How well do first-principles methods describe CeCuGa3 (I4mm)?

### Volume
| source | value | notes |
|---|---|---|
| lab | 18.84 Å³/atom | 293 K, diffraction |
| r²SCAN | 18.61 Å³/atom | calculated |